crystal	space group	system	lab value	method	calculated bandgap [eV]
ordered MgS<sub>0.5</sub>Se<sub>0.5</sub>	R-3m	-1.2% (11-20) biaxial strain	-	HSE06@PBE	2.90
sodium tin phosphide (NaSnP)	P6<sub>3</sub>mc	+2% (10-10) biaxial strain	unstrained NaSnP (P63mc): band gap = 0.95 eV (powder, diffuse reflectance)	DFT-HSE06	1.03
calcium titanium tin oxide (Ca<sub>2</sub>TiSnO<sub>6</sub>)	P4/mmm	-	-	HSE03	3.17
ordered Hf<sub>0.75</sub>Ti<sub>0.25</sub>Se<sub>2</sub>	Pmm2	-	-	rev-vdW-DF2	0.27